Calculated properties

KI [Fm-3m], (001) surface, 14.0 Å film | SCAN (remark: doubtful: it includes the strain energy of another functional's geometry) | E_surf 0.11 J/m^2 [measured: surface energy = 0.139 J/m² ((001) face, extrapolated to 0 K, cleavage or contact angle)]
CsCl-type IrAl(110), 19.0 Å film | PBEsol | E_surf 2.00 J/m^2
ordered InTe0.5Se0.5 [P63mc], 2D sheet, 2 layers | HSE06 | calculated smallest direct gap 1.547 eV
double perovskite LiBa2ReO6 [Fm-3m], (110) surface, 5.7 Å film | PBEsol | electron affinity χ 3.24 eV
Au-Cu-Sn compound AuCuSn2 [P-6m2], (11-20) surface, 10.6 Å film | PBEsol (remark: doubtful) | DOS near EF (about ±0.2 eV) 0.407 states/eV per atom
Y-Fe-Ni compound YFeNi4 [P-6m2] | r2SCAN (remark: doubtful: it includes the strain energy of another functional's geometry) | formation enthalpy -0.23 eV per atom
In3P2As(100) [Imm2], 8.4 Å film | PBE | electron affinity χ 3.69 eV
ordered Zn0.75Cd0.25Te [P63mc] | PBE0@PBE | calculated E_gap 2.71 eV
Cu2PBr [R3m] | PET-MAD-S 1.6 (machine-learned potential) | softest optical mode frequency at q = 0 (negative if unstable) 56.77 cm^-1
SnSSe, sheet | PBE | a 3.784 Å | nearest-neighbor distance averaged over all atoms 2.657 Å | out-of-plane distance between the outermost atoms 3.074 Å | mean Sn–neighbor distance (6 nearest neighbors) 2.672 Å
lead germanide PbGe7 [P3m1], neutral Ge vacancy (V_Ge) (site 2 of 7), 32-atom cell, Pb-rich | PET-OMAD-S (machine-learned potential) | defect formation energy 1.96 eV
cadmium magnesium zinc oxide Cd3MgZn2O6 [P31m] | MACE-MPA-0 (machine-learned potential) | volume 14.6 Å³/atom
ordered Hg0.25Mg0.75S0.5Te0.5 [P1] | HSEsol | calculated E_gap 1.52 eV
magnesium indium antimonide Mg4InSb [R-3m], (11-20) surface, 9.5 Å film | MACE-MPA-0 (machine-learned potential) | E_surf 0.48 J/m^2
yttrium scandium nitride YSc2N3 [P4/mmm] | MACE-MPA-0 (machine-learned potential) | Hill-averaged shear modulus GH 147.9 GPa | Young's modulus (Voigt–Reuss–Hill average) 351.3 GPa | second-order elastic constant C11 387.1 GPa | second-order elastic constant C12 75.58 GPa | second-order elastic constant C13 96.39 GPa | second-order elastic constant C33 377.1 GPa
barium manganese iron oxide Ba2MnFeO6 [P4/mmm], F replacing O (F_O) (next to 2 Mn), 4.17% F | PBEsol | a 3.903 Å | lattice constant c 7.791 Å | average distance from the impurity site to the 2 nearest atoms 2.085 Å | atomic volume change ΔΩ/Ω0 1.077 %
hcp Ni(0001), 10.2 Å film | PET-OMat-S (machine-learned potential) | E_surf 1.95 J/m^2 [measured: Ni (Fm-3m): mean surface energy = 2.28 J/m² (solid-vapor surface)]
ordered Zn0.5Hg0.5S0.5Te0.125Se0.375 [P3m1] | LDA (remark: doubtful: it includes the strain energy of another functional's geometry) | mixing energy relative to ZnHgSSe and ZnHgSTe in the P3m1 structure 1.179 meV/atom
L12 TiCo3 [Pm-3m] | PBEsol | DOS near EF (about ±0.2 eV) 1.324 states/eV per atom | mean magnitude of the group velocity on the Fermi surface 2.307 10⁵ m/s | spin polarization P close to the Fermi level -42.26 % | highest spin magnetic moment among all atomic sites 0.915 μB
RuFe2Ni [P4/mmm] | PBE | DOS near EF (about ±0.2 eV) 1.697 states/eV per atom | spin polarization P close to the Fermi level -24.12 % | Hill-averaged shear modulus GH 41.75 GPa | Young's modulus (Voigt–Reuss–Hill average) 114.1 GPa | second-order elastic constant C11 199.9 GPa | second-order elastic constant C12 186.6 GPa
magnesium zinc oxide MgZn2O3 [P21], neutral O self-interstitial (O_i), 24-atom cell | PBE | calculated largest gap near EF 1.677 eV | calculated E_LUMO − E_HOMO 1.677 eV [measured: MgZn2O3 (alloy, P63mc): band gap = 3.99 eV (film, optical transmission)]
GaAlNP [R3m] | r2SCAN | a 3.467 Å | lattice constant c 17.45 Å
zirconium palladium telluride ZrPdTe4 [C2/m] | PBEsol | density 7.447 g/cm^3 | nearest-neighbor distance averaged over all atoms 2.762 Å | a 14.20 Å | b 3.865 Å | lattice constant c 6.276 Å | lattice angle β of the conventional cell 113.6 °
SnSiO4 [Cmmm], (010) surface, 12.9 Å film | PBE+D3(BJ) | calculated smallest direct gap 1.607 eV